Computed values

rhombohedral Hf4N3 [R-3m, rhombohedral]
functional: phonons alone in r2SCAN, at 300 K
mean free path of electrons at 300 K in r2SCAN: 4.8 nm

Mg(OH)F [Pnma]
functional: DFT (r2SCAN)
volume: 9.0 Å³ per atom
observed: volume = 9.10 Å³/atom (diffraction)

orthorhombic Mg2SnSe4 [Pnma, orthorhombic], gap: HSE06, wavelength: 532, thickness: 500
functional: an independent-particle absorption spectrum (r2SCAN, shifted to HSE06's gap)
computed height of the onset of absorption above the band gap: 0.06 eV
refractive index at 532 nm: 2.84
birefringence at 532 nm: 0.220

Y6TaO12 [R-3]
functional: r2SCAN+rVV10
volume: 13.4 Å³ per atom

Sr3Ni4As4 [Immm]
functional: DFT (r2SCAN)
volume: 19.4 Å³ per atom

orthorhombic Co5Cu [Amm2, orthorhombic]
functional: DFT (PBEsol)
mean spin polarisation of a current that phonons alone scatter: 93 %
largest spin polarisation along any direction of a current that phonons alone scatter: 96 %
size of the mean spin polarisation of a current that phonons alone scatter: 93 %
phonon-limited resistivity at 300 K along the best direction: 2.64 μΩ cm

Cu5GeP [P4/mmm], (100) surface
functional: DFT (r2SCAN)
work function: 4.50 eV

trigonal Hf3MnIr2 [P-3m1, trigonal]
functional: DFT (r2SCAN)
density: 16.03 g/cm³
energy above competing phases: 69 meV/atom
cohesive energy: 6.80 eV/atom
states at Fermi level: 0.44 per eV per atom

rhombohedral La4Ti3O12 [R-3, rhombohedral]
functional: r2SCAN+rVV10
computed band gap: 3.42 eV
observed: optical gap = 3.9 eV (at an unstated temperature, from a diffuse-reflectance Tauc plot, on a powder)

LuMnSi [Pnma], (201) surface
functional: DFT (r2SCAN)
surface energy: 1.67 J/m²

orthorhombic CaMgCu10 [Pmmm, orthorhombic]
functional: DFT (r2SCAN)
bulk modulus: 111 GPa

tetragonal BaMgGe [P4/nmm, tetragonal]
functional: r2SCAN+rVV10
computed band gap: 0.00 eV

cubic Ag2ZnGa [Fm-3m, cubic]
functional: DFT (r2SCAN)
volume: 16.1 Å³ per atom

Zr2ZnN [P63/mmc]
functional: r2SCAN, with independent particles
film's extinction coefficient k at 248 nm: 1.44
film's refractive index n at 248 nm: 2.14

Ag3SnTe3 [R-3]
functional: r2SCAN+rVV10
density: 6.39 g/cm³
energy above competing phases: 119 meV/atom
cohesive energy: 2.96 eV/atom

monoclinic Pd5Se2 [C2/c, monoclinic]
functional: DFT (r2SCAN)
shear modulus: 26 GPa
Young's modulus: 72 GPa